compound & symmetry & system & experiment & functional & remark & result \\
\hline
Mg2HfAu2Ga2 & R-3m & - & - & PET-OMat-S (machine-learned potential) & without LO-TO splitting & highest optical phonon frequency at Γ 266 cm-1 \\
RhSbS & Pmn21 & +0.75% strain applied along the [100] axis & - & HSE06 & - & calculated E_g 0.63 eV \\
Cd8Al & I4/mmm & - & - & r2SCAN & - & electronic DOS in a window of about ±0.2 eV centered on the Fermi energy 0.315 states/eV per atom \\
Rh8Cu & I4/mmm & - & - & HSE06 & - & atomic volume 13.4 Å³/atom \\
Sn4GeTe5 & R-3m & - & - & optB88-vdW & doubtful: the gap is so narrow that the bands may be crossed or inverted & calculated E_g 0.09 eV \\
Zr2MnZn & P4/mmm & under 7.5 GPa pressure & - & PBEsol+SOC & - & electronic DOS in a window of about ±0.2 eV centered on the Fermi energy 0.732 states/eV per atom \\
α-diiron trioxide & - & - & ordered moment 5 μB (α, corundum, for Fe, approximate, neutron diffraction) & r2SCAN & - & max. atomic spin moment m_s 4.183 Bohr magnetons \\
SiTe2 (silicon ditelluride) & I4/mcm & - & - & LDA & doubtful & electronic DOS in a window of about ±0.2 eV centered on the Fermi energy 0.383 states/eV per atom \\
Sr2TaNbN2O4 & P4cc & at 5 GPa & - & r2SCAN & - & atomic volume 12.9 Å³/atom \\
ScBiIn2O6 & P-6m2 & - & - & PBEsol & - & hole effective mass (harmonic mean over directions) 1.874 m_0 \\
Zr6RuRh & I4/mmm & under biaxial strain of -1.2% in the (001) plane & - & HSE06 & - & electronic DOS in a window of about ±0.2 eV centered on the Fermi energy 0.631 states/eV per atom; strain energy 3.898 meV atom⁻¹; mean in-plane stress (negative in compression) -2.621 GPa \\
Heusler MnCo2Si & Fm-3m & -2.4% biaxial strain in the (001) plane & - & PBEsol+DMFT & - & largest paramagnetic-state d-shell local moment at long times 3.196 Bohr magnetons; instantaneous d-shell moment (maximum over sites) 3.416 Bohr magnetons \\
FeNi9Zn2 & P4/mmm & under 7.5 GPa pressure & - & r2SCAN & - & relative volume change -3.468 % \\
NaScPb2O6 & R3 & - & - & TASK & - & electron effective mass m* 0.49 m_0 \\
ferroelectric orthorhombic hafnium(IV) oxide & - & - & HfO2 (P21/c): volume 11.53 Å³/atom (diffraction) & PBEsol & - & atomic volume 11.1 Å³/atom \\
CdRhTe & F-43m & - & - & r2SCAN & - & calculated E_g 0.00 eV \\
Ag2SbAlSe4 & Ama2 & - & - & PBEsol & - & atomic volume 26.8 Å³/atom \\
CuSnF6 & P-31c & - & - & PBEsol & - & formation energy per atom -2.07 eV atom⁻¹ \\
CeNi2Si2 & I4/mmm & - & band gap 0 eV (a metal, no gap) & LDA & - & calculated E_g 0.00 eV \\
B2PAs & R3m & under biaxial strain of +1.2% in the (10-10) plane & - & r2SCAN-L & - & atomic volume 13.0 Å³/atom \\
Li2SiSeO6 & R3 & - & - & HSE06 & - & mass per unit volume 3.983 g cm⁻³; average nearest-neighbor distance ⟨d_NN⟩ 1.812 Å; lattice parameter a 4.696 Å; c lattice constant 14.21 Å; mean bond length between the Se site and its 6 nearest neighbours 1.784 Å \\
beta-lutetium disilicate & - & under 3 GPa pressure & - & HSE06 & - & electron effective mass m* 0.47 m_0 \\
BeCd3S4 & I-42m & - & - & r2SCAN & - & bulk modulus B 69 GPa \\
Sr2RuBiO6 & Fm-3m & - & - & PBEsol & - & formation energy per atom -1.84 eV atom⁻¹ \\